{"formula": "Mn2Ge", "sg": "P6_3/mmc, #194", "case": "-1% uniaxial strain along [0001]", "xc": "PBEsol", "calculated band-gap energy [eV]": 0.0}
{"formula": "Ba3GeTe4", "sg": "P4/mmm", "xc": "rSCAN", "calculated band-gap energy [eV]": 1.1}
{"formula": "CoI3", "sg": "C2/m, #12", "xc": "SCAN+rVV10", "calculated band-gap energy [eV]": 1.0}
{"formula": "C18H12N2Se2", "sg": "C2, #5", "xc": "HSEsol", "calculated band-gap energy [eV]": 3.6}
{"formula": "Ba4BiI5", "sg": "Immm", "xc": "evGW@r2SCAN", "remark": "doubtful: the differences between the cells may be largely numerical noise or rounding", "calculated band-gap energy [eV]": 2.8}
{"formula": "ordered Ga0.5Al0.5Sb", "sg": "P6_3mc, #186", "xc": "HSE06+D3(BJ)", "calculated band-gap energy [eV]": 0.0}
{"formula": "cubic magnesium germanide", "xc": "GW (G₀W₀@PBE)", "calculated band-gap energy [eV]": 0.5, "measured": "band gap 0.54 eV (polycrystal)"}
{"formula": "Ni2La3N6", "sg": "I4/mmm, #139", "case": "at 1.5 GPa", "xc": "r2SCAN", "calculated band-gap energy [eV]": 0.0}
{"formula": "In2CuAu2Co", "sg": "P3m1, #156", "xc": "LDA", "calculated band-gap energy [eV]": 0.0}
{"formula": "Al4CuTa5", "sg": "P4/mmm, #123", "xc": "HSE06", "calculated band-gap energy [eV]": 0.0}
{"formula": "PtSnHfSe6", "sg": "R3, #146", "xc": "HSE06+D3", "calculated band-gap energy [eV]": 1.5}
{"formula": "RbSeO4", "sg": "P-1", "case": "on the lattice of KSeO4", "xc": "RS-DDH", "calculated band-gap energy [eV]": 7.5}